DFT results

| Crystal | Symmetry | Case | Theory | Remark | Result | expt. |
|---|---|---|---|---|---|---|
| Ti2IrPtSi4 | Pm | +2.25% shear strain between [010] and [100] | vdW-DF-C09 | - | electronic DOS in a window of about ±0.2 eV centered on the Fermi energy 0.442 states/eV per atom | - |
| 3R-MoSe2 | R3m | -1.5% biaxial strain in the (0001) plane | LDA (VWN) | - | hole effective mass (harmonic mean over directions) 1.022 m_e | MoSe2 (phase not stated): hole mass 0.67 m_e (monolayer, spin-resolved, lighter of two spin-split valence bands) |
| Sb2NAs | P-4m2 | - | GGA-PBE | - | lowest optical phonon frequency at Γ (imaginary shown as negative) -100.5 cm⁻¹ | - |
| CoCuAl2 | Fm-3m | - | MACE-MPA-0 (machine-learned potential) | without LO-TO splitting | highest Γ-point phonon frequency 316 cm⁻¹ | - |
| Sn2ZrNbO6 | Pmm2 | on the lattice of Ge2ZrNbO6 | optB88-vdW | - | electronic DOS in a window of about ±0.2 eV centered on the Fermi energy 0.233 states/eV per atom | - |
| Sn2Pb3Ge5 | R3m | - | GGA-PBEsol | - | theoretical band gap 0.00 eV | - |
| WMoTe4 | - | sheet, +2.4% biaxial strain in its plane | GGA-PBE | - | work function φ 4.56 eV | - |
| inverse perovskite Sc3InC | - | - | RPBE | - | ΔHf -0.70 eV per atom | - |
| ZrTiNbN3 | Imm2 | -2.25% uniaxial strain along [100], other dimensions held | GGA-PBE | - | average nearest-neighbor distance 2.155 Å; shortest Ti nearest-neighbour distance 2.103 Å; largest Ti–ligand distance in the first coordination shell 2.216 Å | - |
| ZrSnS4 | Imma | - | GGA-PBE | - | ΔHf -0.90 eV per atom | - |
| Co4HfZrSi4 | C2/m | +2% biaxial strain in the (100) plane | GGA-PBE | - | electronic DOS in a window of about ±0.2 eV centered on the Fermi energy 0.644 states/eV per atom; energy relative to the unstrained structure 10.45 meV/atom; mean in-plane stress (negative in compression) 5.785 GPa | - |
| rhombohedral BiFeO3 | R3c | +1.2% biaxial strain in the (0001) plane | PET-OMat-S (machine-learned potential) | - | V/N 13.1 Å³ per atom | unstrained BiFeO3 (R3c): volume 12.40 Å³/atom (10 K, diffraction) |
| Sn2Sc2Se5 | Cm | - | GGA-PBE | - | hole effective mass (harmonic mean over directions) 0.537 m_e | - |
| In2GaAlSb4 | Pm | - | PET-OMAD-S (machine-learned potential) | - | shear modulus (VRH average) 21.04 GPa; modulus of elasticity (Hill average) 54.64 GPa; νH 0.298; calculated Vickers hardness (empirical relation) 3.177 GPa; longitudinal acoustic velocity (polycrystalline average) 3.701 km/s; polycrystalline shear wave velocity 1.984 km/s | - |
| CaCO3 | Pnma | +0.8% biaxial strain in the (001) plane | HSE06@PBE | - | theoretical band gap 7.06 eV | - |
| zinc-blende ZnS | F-43m | +0.5% uniaxial strain along [110] | r2SCAN+D3(BJ) | - | V/N 19.2 Å³ per atom | unstrained ZnS (F-43m): volume 19.09 Å³/atom (diffraction) |
| InGa2AlO6 | R3 | - | GGA-PBE | - | lowest optical phonon frequency at Γ (imaginary shown as negative) 140.5 cm⁻¹ | - |
| Si3GeO8 | C2 | +1.12% shear strain between [010] and [001] | GGA-PBEsol | - | hole effective mass (harmonic mean over directions) 2.401 m_e; energy relative to the unstrained structure 0.319 meV/atom; shear stress σs 0.627 GPa | - |
| Ba3SnNb2O9 | P-3m1 | +0.75% shear strain between [11-20] and [1-100] | GGA-PBEsol | - | theoretical direct band gap 1.070 eV | - |
| CdCuO2 | R3m | - | SevenNet-l3i5 (machine-learned potential) | without LO-TO splitting | highest Γ-point phonon frequency 447 cm⁻¹ | - |
| ZnGeO2 | P4/nmm | - | rVV10 | doubtful | hole effective mass (harmonic mean over directions) 0.931 m_e | - |
| Bi2O2Se | I4/mmm | at 3 GPa | GGA-PBEsol | - | theoretical band gap 0.42 eV | - |
| A15 Ti3Au | - | +1.6% biaxial strain in the (001) plane, other dimensions held | r²SCAN | - | lowest optical phonon frequency at Γ (imaginary shown as negative) 99.76 cm⁻¹ | - |
| K2BiNbO6 | Fm-3m | - | MACE-MPA-0 (machine-learned potential) | - | bulk modulus 122 GPa | - |
| Cu3Zn | Pmmm | - | RPBE | - | electronic DOS in a window of about ±0.2 eV centered on the Fermi energy 0.304 states/eV per atom; mean Fermi speed 9.398 10⁵ m/s | - |
| PbGe5C2 | P3m1 | at 4 GPa | rVV10 | doubtful: the k-mesh, or the interpolation on it, may be too coarse | electronic DOS in a window of about ±0.2 eV centered on the Fermi energy 0.236 states/eV per atom | - |
| LaSn2 | Cmmm | - | GGA-PBEsol | - | V/N 27.8 Å³ per atom | - |
| MoSSe | P-6m2 | - | PBE+D3(BJ) | - | V/N 18.4 Å³ per atom | - |
| cubic SrF2 | Fm-3m | +1% biaxial strain in the (110) plane | PET-OMat-S (machine-learned potential) | - | V/N 17.0 Å³ per atom | unstrained SrF2 (Fm-3m): volume 15.54 Å³/atom (diffraction) |
| TlFeO3 | R-3c | -3% biaxial strain in the (10-10) plane | GGA-PBE | - | electronic DOS in a window of about ±0.2 eV centered on the Fermi energy 0.500 states/eV per atom; spin polarisation near the Fermi level -46.86 %; largest local magnetic moment (spin contribution) 2.624 μB; energy relative to the unstrained structure 16.02 meV/atom; mean in-plane stress (negative in compression) -7.493 GPa | - |
| Pb2TiSnO6 | Pmm2 | -1.5% biaxial strain in the (001) plane | DFT-LDA | - | hole effective mass (harmonic mean over directions) 0.505 m_e; energy relative to the unstrained structure 2.822 meV/atom; mean in-plane stress (negative in compression) -1.858 GPa | - |
| Mg2Cd3Zn3O8 | P3m1 | +2.4% biaxial strain in the (11-20) plane, other dimensions held | GGA-PBEsol | doubtful: the gap is so narrow that the bands may be inverted | hole effective mass (harmonic mean over directions) 0.487 m_e | - |